r²SCAN+D3(BJ) predicts that hexagonal Sb2Te (+3% equibiaxial strain in (0001)) has a lattice parameter a of 4.436 Å, a unit-cell parameter c of 17.12 Å, a D_calc of 6.337 g cm⁻³, an average nearest-neighbor distance of 3.015 Å, a shortest Te–X distance (X in the first shell) of 3.035 Å and a longest center-to-vertex distance in the Te coordination polyhedron of 3.191 Å. In experiments on unstrained Sb2Te (P-3m1), a = 4.272, c = 17.633 Å.
DFT-r2SCAN predicts that monoclinic BaCO3 (P2_1/m, No. 11) (under 4 GPa pressure) has a lattice parameter a of 4.417 Å, a unit-cell edge length b of 5.343 Å, a unit-cell parameter c of 5.958 Å, a D_calc of 4.736 g cm⁻³, an average nearest-neighbor distance of 1.564 Å and a shortest C–X distance (X in the first shell) of 1.285 Å. In experiments on BaCO3 (witherite, Pnma) at ambient pressure, the density is 4.291 g/cm³.
DFT-r2SCAN predicts that gahnite (Al2O4Zn) has a lattice parameter a of 8.079 Å, a D_calc of 4.619 g cm⁻³, an average nearest-neighbor distance of 1.917 Å, a shortest Al–X distance (X in the first shell) of 1.912 Å and a longest center-to-vertex distance in the Al coordination polyhedron of 1.912 Å. In experiments on it, a = 8.079 Å (polycrystal, powder X-ray diffraction) and the density is 4.62 g/cm³ (gahnite).
DFT-r2SCAN gives CdTe3Zn2 (Cc, No. 9) (-0.75% equibiaxial strain in (001)) a lattice parameter a of 7.602 Å, a unit-cell edge length b of 13.20 Å, a unit-cell parameter c of 7.671 Å, a D_calc of 5.713 g cm⁻³, an average nearest-neighbor distance of 2.666 Å and a shortest Te–X distance (X in the first shell) of 2.630 Å.
DFT-r2SCAN predicts that InZnZr2 (P4/mmm, No. 123) has a lattice parameter a of 3.087 Å, a unit-cell parameter c of 8.439 Å, a D_calc of 7.487 g cm⁻³, an average nearest-neighbor distance of 2.950 Å and a Zr–neighbour distance averaged over the 12 closest atoms of 3.055 Å.
DFT-r2SCAN predicts that Y4HfZrZn6 (C2/m) has a lattice parameter a of 14.75 Å, a unit-cell edge length b of 4.900 Å, a unit-cell parameter c of 8.498 Å, a D_calc of 6.730 g cm⁻³, an average nearest-neighbor distance of 2.945 Å and a β angle of the conventional unit cell of 125.2 °.
DFT-r2SCAN predicts that B2GaN2P (I-4m2, No. 119) (under 6 GPa pressure) has a lattice parameter a of 2.962 Å, a unit-cell parameter c of 12.84 Å, a D_calc of 4.431 g cm⁻³, an average nearest-neighbor distance of 1.765 Å, a shortest N–X distance (X in the first shell) of 1.698 Å and a longest center-to-vertex distance in the N coordination polyhedron of 1.908 Å.
DFT-r2SCAN predicts that CuMg4Zn (I422, No. 97) has a lattice parameter a of 6.535 Å, a unit-cell parameter c of 5.208 Å, a D_calc of 3.377 g cm⁻³, an average nearest-neighbor distance of 2.710 Å and a Zn–neighbour distance averaged over the 10 closest atoms of 2.732 Å.